Crystal; Symmetry; Case; Method; Remark; Result; measured
half-Heusler ScNiSb; -; -2.4% axial strain in the [001] direction; GGA-PBEsol; -; "E_strained − E_unstrained 6.707 meV per atom; tension-positive uniaxial stress -4.907 GPa"; -
delta-hafnium nitride; -; +3% axial strain in the [001] direction; GGA-PBEsol; -; average volume per atom 11.6 Å^3/atom; unstrained HfN (Fm-3m): volume 11.53 Å³/atom (diffraction)
WSiC2; P-4m2; -; MACE-MPA-0 (machine-learned potential); without LO-TO splitting; maximum zone-center phonon frequency (no LO-TO splitting) 698 cm^-1; -
B1 sodium iodide; -; under 1 GPa pressure; GGA-PBEsol; -; "mh* (harmonic average over directions) 0.691 mₑ; G_VRH 10.81 GPa; Hill-averaged Young's modulus 27.92 GPa; C11 48.11 GPa; C12 9.35 GPa"; "NaI (Fm-3m) at ambient pressure: Young's modulus 22 GPa, C12 8.8 GPa (295 K); NaI (NaCl type, Fm-3m) at ambient pressure: C11 30.35 GPa (single crystal, 298 K, adiabatic); NaI (rock salt, Fm-3m) at ambient pressure: shear modulus 8.56 GPa (single crystal, 298 K, Hill average of single-crystal constants, ultrasonic pulse)"